Calculated properties

orthorhombic RuCoIrPtSi8 (Pmm2, no. 25), (001) in-plane biaxial strain of +1.2% / DFT (PBEsol) / cell parameter a: 3.901 angstrom / b lattice parameter: 6.003 angstrom / c-axis length: 7.492 angstrom / D_calc: 7.307 g/cm3 / avg. NN distance r_NN: 2.365 angstrom / minimum first-shell coordination distance d_min of Pt: 2.493 angstrom
monoclinic Mn-Fe compound MnFe2 (C2/m, no. 12), uniaxial strain ε = +2.4% along [001] / WC / magnetization M: 0.00 μ_B/atom
rock-salt ScN (Fm-3m) / SCAN / calculated direct gap E_g,dir: 1.301 eV [lab value: smallest direct gap = 2.1 eV (rock-salt)]
orthorhombic Fe-Hg-Sn compound Fe2Hg3Sn2 (Pnma, no. 62) / DFT (PBE) / formation energy: 0.25 eV/atom
BaSrFeBiO6 (F-43m) / TPSS (remark: not the ground state; doubtful) / density of states N(E) averaged over approximately E_F ± 0.2 eV: 0.119 states/eV per atom / spin polarization ratio near the Fermi energy: -75.55 %
GaSb (gallium antimonide) / DFT-LDA / Hill-averaged shear modulus G_H: 33.49 GPa / aggregate Young's modulus Y (VRH): 83.79 GPa / c11: 87.39 GPa / c12: 40.39 GPa / c44: 42.47 GPa / Poisson's ratio ν_H in the Hill approximation: 0.251 [lab value: shear modulus = 34.2 GPa (isotropic average of measured elastic constants), Young's modulus = 76 GPa (cubic, 298 K), C11 = 89.7 GPa (single crystal, 298 K, adiabatic), C12 = 40.4 GPa (single crystal, 298 K, adiabatic), C44 = 43.2 GPa (zinc blende, 300 K), Poisson's ratio = 0.248 (isotropic average of measured elastic constants)]
orthorhombic Mn-V-Al-Sn compound MnVAlSn2 (Cmce, no. 64) / DFT (PBE) / cell parameter a: 5.587 angstrom / b lattice parameter: 18.76 angstrom / c-axis length: 6.768 angstrom
trigonal TiSi3O8 (P3, no. 143) / hybrid DFT (HSE06) / calculated direct gap E_g,dir: 6.061 eV
Mo2S3Se (P3m1) / DFT (PBE) / density of states N(E) averaged over approximately E_F ± 0.2 eV: 0.397 states/eV per atom
hexagonal Ga2NI (P-6m2, no. 187) / DFT (r2SCAN) (remark: doubtful: it includes the strain energy of another functional's geometry) / formation energy: 0.04 eV/atom
ε-In2S3 / PBE0@PBE / calculated electronic band gap: 2.06 eV [lab value: In2S3 (β, I41/amd): band gap = 2.0 eV]
tetragonal SnTi3S8 (tin titanium sulfide) (P-4, no. 81) / SevenNet-0 (machine-learned potential) / bulk elastic modulus: 5 GPa
rhombohedral MgSnO3 (magnesium tin oxide) (R32, no. 155), at the lattice parameters of CdSnO3 / SevenNet-l3i5 (machine-learned potential) / Hill-averaged shear modulus G_H: 43.00 GPa / aggregate Young's modulus Y (VRH): 107.8 GPa / c11: 146.8 GPa / c12: 50.45 GPa / c13: 23.11 GPa / c33: 169.6 GPa
RbAlO2 (Fd-3m), +1.6% biaxial strain in the (111) plane, other dimensions held / PET-OMAD-S (machine-learned potential) / strain energy per atom: 5.858 meV per atom / ⟨σ_∥⟩ (tension positive): 3.459 GPa
hexagonal AlN (aluminum nitride) (P63/mmc, no. 194), uniaxial strain ε = +1.5% along [11-20] / DFT (PBE) / hole effective mass (harmonic mean over directions): 0.655 mₑ / strain energy per atom: 2.956 meV per atom / σ_uniaxial (tensile > 0): 7.348 GPa
trigonal Na3Mn2VO8 (sodium manganese vanadium oxide) (P-3m1, no. 164) / PBE+U / cell parameter a: 5.504 angstrom / c-axis length: 6.831 angstrom
cubic TiSiO4 (F-43m, no. 216), initial symmetry I-4 / DFT (PBEsol) / calculated direct gap E_g,dir: 4.326 eV
Sn3HfF10 (Pmmm) / BLYP (remark: doubtful: it includes the strain energy of another functional's geometry) / formation energy: -2.85 eV/atom
Ge2BiSb3Te8, two-dimensional structure, +0.75% in-plane biaxial strain / PW91 / calculated electronic band gap: 0.24 eV
orthorhombic InB7N8 (Imm2, no. 44) / PBE+D3(BJ) / atomic volume: 10.1 Å3/atom
sarcopside-type Ni3P2O8, uniaxial strain ε = +1% along [010] / DFT (PBEsol) / maximum local spin moment: 1.614 μB / strain energy per atom: 0.495 meV per atom / σ_uniaxial (tensile > 0): 1.813 GPa
α-Ta2C (P-3m1), +2% biaxial strain in the (0001) plane / WC / calculated electronic band gap: 0.00 eV [lab value: unstrained Ta2C (P-3m1): band gap = 0 eV (a metal, no gap)]
orthorhombic ordered Si0.5Ge0.5 (Pmma, no. 51), uniaxial strain ε = -2.4% along [001] / DFT (PBE) (remark: without LO-TO splitting) / highest-frequency Γ mode without LO–TO splitting: 472 1/cm [lab value: Si0.5Ge0.5 (diamond-type random alloy, Fd-3m): highest zone-centre phonon = 490 cm⁻¹ (film, 300 K, Raman scattering)]
tetragonal ordered In0.5Al0.5Sb (P-4m2, no. 115) / PET-MAD-S 1.6+D3(BJ) (machine-learned potential) / formation energy: -0.20 eV/atom
monoclinic La3Al3N2O6 (Cm, no. 8), uniaxial strain ε = -1.5% along [010] / DFT (PBEsol) / atomic volume: 14.8 Å3/atom
monoclinic CoPtGe2 (cobalt platinum germanide) (P21, no. 4) / MACE-MPA-0 (machine-learned potential) (remark: doubtful: it relaxed to a cell whose proportions differ from the given one's by over 8%) / lowest q = 0 optical phonon frequency ν_opt (minus sign if imaginary): 58.28 1/cm
tetragonal Hf3Nb2O10 (hafnium niobium oxide) (I4/mmm, no. 139), (001) in-plane biaxial strain of +2.4% / DFT (PBEsol) / atomic volume: 10.7 Å3/atom
tetragonal PbSn4S5 (lead tin sulfide) (I4/mmm, no. 139) / PET-OMat-S (machine-learned potential) / atomic volume: 25.4 Å3/atom
W2MoCrN4 (P3m1) / DFT (r2SCAN) / density of states N(E) averaged over approximately E_F ± 0.4 eV: 0.497 states/eV per atom
orthorhombic Ga5AlP3As3 (Pmm2, no. 25), uniaxial strain ε = -2% along [001] / DFT (PBE) / hole effective mass (harmonic mean over directions): 0.174 mₑ
SrNbO3 (Pm-3m), at 20 GPa / PBEsol+SOC / density of states N(E) averaged over approximately E_F ± 0.2 eV: 0.211 states/eV per atom
monoclinic Ag-Cu-Al compound AgCu4Al5 (C2/m, no. 12) / DFT (PBE) / formation energy: -0.17 eV/atom